First-principles data

crystal; space group; case; lab value; theory; remark; result
HgGaSeTe; C2; -; -; MACE-MPA-0 (machine-learned potential); doubtful: it relaxed to a cell whose proportions differ from the given one's by over 8%; V/N 35.7 Å3/atom
Ca₃CdO₄; Cmmm; -0.5% uniaxial strain along [100]; -; GW (G0W0 from PBEsol); -; calculated bandgap energy 4.19 eV
LaYSc₂O₆; Cm; +2.25% uniaxial strain along [100]; -; r2SCAN meta-GGA; -; "unit-cell edge length a 13.77 Å; lattice parameter b 3.497 Å; c-axis lattice parameter 6.357 Å; mass density 5.089 g/cm³; mean nearest-neighbour (NN) spacing 2.104 Å; shortest Y–neighbor distance in the first coordination shell 2.224 Å"
PtSeS; P3m1; -1.5% biaxial strain in the (0001) plane; -; r2SCAN+D3(BJ); -; V/N 19.9 Å3/atom
SnGeO4; Cmmm; +1.5% uniaxial strain along [100]; -; HSE06@PBE; -; calculated smallest valence-to-conduction band gap at the same k-point 2.647 eV
boron nitride; P-6m2; +0.75% shear strain between [1-100] and [0001]; unstrained BN (P-6m2): optical gap = 6.04 eV (deep-UV cryogenic micro-photoluminescence of the exciton); vdW-DF-cx; -; calculated bandgap energy 4.15 eV
CuZn; Pm-3m; on the lattice of AgZn; -; DFT (PBEsol); -; "mean nearest-neighbour (NN) spacing 2.701 Å; mean bond length between the Cu site and its 8 nearest neighbours 2.701 Å"
Mg₃S₂Se; Cm; -; -; DFT (PBEsol); -; calculated bandgap energy 2.88 eV
MgAg2In; Fm-3m; on the lattice of LiAg2In; -; DFT (PBEsol); without LO-TO splitting; ω_max(Γ) 234 cm⁻¹
ordered Hf₀.₅Zr₀.₅Se₂; -; free-standing 2D crystal, -3% uniaxial strain along a shortest lattice vector; -; DFT (PBEsol); -; "elastic strain energy 8.764 meV per atom; in-plane uniaxial stress (+ tensile, − compressive) -2.260 N/m"
ordered In₀.₇₅Ga₀.₂₅Sb; P3m1; +4.5% biaxial strain in the (0001) plane; -; DFT (PBEsol); -; out-of-plane strain normal to (0001) -2.116 %
RuNiAgAl₂; I4mm; -; -; r2SCAN meta-GGA; -; density of states within about 0.2 eV of the Fermi energy 0.447 states/eV per atom
Hf2N2S; P63/mmc; -; -; DFT (PBE); -; calculated smallest valence-to-conduction band gap at the same k-point 1.966 eV
wurtzite magnesium telluride; P6₃mc; -1.5% biaxial strain in the (0001) plane; -; DFT (PBEsol); -; out-of-plane strain normal to (0001) 1.385 %
NiAgCu₂; P2; -; -; EAM (force field); -; V/N 13.4 Å3/atom
strontium stannate; Imma; -; -; DFT (PBE); -; E_f -2.19 eV atom⁻¹